{"compound": "Cu2PbZrS4", "space_group": "Pm", "method": "PET-OMat-S (machine-learned potential)", "formation enthalpy [eV/atom]": -0.75}
{"compound": "CoSi (cobalt monosilicide)", "space_group": "Fm-3m, #225", "observed": "CoSi (FeSi type, P213): formation enthalpy = -24 kcal/mol", "method": "DFT (PBE)", "remark": "doubtful", "formation enthalpy [eV/atom]": 0.09}
{"compound": "CrTiHfN3", "space_group": "P3m1, #156", "method": "r2SCAN meta-GGA", "remark": "doubtful: it includes the strain energy of another functional's geometry", "formation enthalpy [eV/atom]": -1.56}
{"compound": "Sc4InAlN6", "space_group": "C2/m, #12", "method": "PET-OMat-S (machine-learned potential)", "formation enthalpy [eV/atom]": -1.41}
{"compound": "CoPS4", "system": "nanosheet", "method": "r2SCAN+rVV10", "remark": "doubtful: it includes the strain energy of another functional's geometry", "formation enthalpy [eV/atom]": -0.38}
{"compound": "Ag2Cu7Sn2Bi", "space_group": "P3m1, #156", "method": "PW91", "remark": "doubtful: it includes the strain energy of another functional's geometry", "formation enthalpy [eV/atom]": 0.15}
{"compound": "SrZrPd2P2", "space_group": "R3m", "method": "vdW-DF", "remark": "doubtful: it includes the strain energy of another functional's geometry", "formation enthalpy [eV/atom]": -0.77}
{"compound": "NaLiCu2O2", "space_group": "Immm, #71", "method": "r2SCAN meta-GGA", "formation enthalpy [eV/atom]": -1.16}
{"compound": "CaMg7Sn4", "space_group": "P-43m, #215", "method": "r2SCAN meta-GGA", "remark": "doubtful: it includes the strain energy of another functional's geometry", "formation enthalpy [eV/atom]": -0.29}
{"compound": "beta-silicon nitride", "space_group": "P63/m, #176", "system": "P63 starting geometry", "observed": "formation enthalpy = -828 kJ/mol (powder, 298.15 K, fluorine combustion calorimetry)", "method": "MACE-MPA-0+D3(BJ) (machine-learned potential)", "formation enthalpy [eV/atom]": -1.29}
{"compound": "Ge3Si3N8", "space_group": "C2, #5", "method": "SevenNet-0 (machine-learned potential)", "formation enthalpy [eV/atom]": -0.56}
{"compound": "AuZr2", "space_group": "I4/mmm, #139", "method": "r2SCAN meta-GGA", "remark": "doubtful: it includes the strain energy of another functional's geometry", "formation enthalpy [eV/atom]": -0.47}
{"compound": "Sc2Nb2CN3", "space_group": "R-3m, #166", "method": "PET-MAD-S 1.6 (machine-learned potential)", "formation enthalpy [eV/atom]": -1.34}
{"compound": "NaLaTi2O6", "space_group": "Cmmm", "method": "r2SCAN meta-GGA", "formation enthalpy [eV/atom]": -3.32}
{"compound": "W2V2Se3Te5", "space_group": "P3m1, #156", "method": "PET-OMat-S (machine-learned potential)", "remark": "doubtful: it includes the strain energy of another functional's geometry", "formation enthalpy [eV/atom]": -0.34}
{"compound": "Na3Ag2CoO4", "space_group": "Pmn21, #31", "method": "PBE+U", "formation enthalpy [eV/atom]": -1.10}
{"compound": "WTaSe2Te2", "space_group": "P3m1", "method": "PBE+D3(BJ)", "formation enthalpy [eV/atom]": -0.40}
{"compound": "CdSn2ZnO4", "space_group": "P4mm", "method": "SevenNet-0 (machine-learned potential)", "remark": "doubtful: it includes the strain energy of another functional's geometry", "formation enthalpy [eV/atom]": -1.11}
{"compound": "In2NP", "space_group": "P3m1", "method": "PET-MAD-S 1.6 (machine-learned potential)", "formation enthalpy [eV/atom]": -0.07}
{"compound": "PrLiOS", "space_group": "P4/nmm, #129", "method": "r2SCAN meta-GGA", "remark": "doubtful: it includes the strain energy of another functional's geometry", "formation enthalpy [eV/atom]": -2.67}
{"compound": "CoNiP2", "space_group": "P4/mmm, #123", "method": "MACE-MPA-0 (machine-learned potential)", "formation enthalpy [eV/atom]": -0.04}
{"compound": "Ga13Ge2", "space_group": "R-3m", "method": "r2SCAN meta-GGA", "formation enthalpy [eV/atom]": 0.05}
{"compound": "Sn4Se3Te", "space_group": "Pm, #6", "method": "r2SCAN+rVV10", "formation enthalpy [eV/atom]": -0.42}
{"compound": "Ni2GeSi2", "space_group": "I4/mmm, #139", "method": "r2SCAN meta-GGA", "remark": "doubtful: it includes the strain energy of another functional's geometry", "formation enthalpy [eV/atom]": -0.01}
{"compound": "MoWCo4", "space_group": "P-6m2, #187", "method": "r2SCAN meta-GGA", "remark": "doubtful: a missing or small moment may come from starting with too little spin, or none", "formation enthalpy [eV/atom]": 0.18}
{"compound": "FeCoPd2", "space_group": "Cmmm", "method": "PET-OMat-S (machine-learned potential)", "formation enthalpy [eV/atom]": -0.01}
{"compound": "Y2BiNbO7", "space_group": "Imma", "method": "MACE-MPA-0 (machine-learned potential)", "formation enthalpy [eV/atom]": -2.87}
{"compound": "rocksalt indium monoselenide", "observed": "InSe (phase not stated): formation enthalpy = -118 kJ/mol, or -0.6115 eV/atom (298.15 K)", "method": "DFT-LDA", "remark": "doubtful: it includes the strain energy of another functional's geometry", "formation enthalpy [eV/atom]": -0.44}
{"compound": "CoIrGeSi", "space_group": "Pmm2, #25", "method": "PET-OMat-S (machine-learned potential)", "formation enthalpy [eV/atom]": -0.23}
{"compound": "Mg2Ni2OF6", "space_group": "Fd-3m", "method": "PBE+U", "formation enthalpy [eV/atom]": -2.73}
{"compound": "Ta3AlC2", "space_group": "P63/mmc, #194", "method": "DFT (PBEsol)", "formation enthalpy [eV/atom]": -0.64}
{"compound": "HfW3S4O4", "space_group": "Cmmm, #65", "method": "DFT-LDA", "formation enthalpy [eV/atom]": -1.74}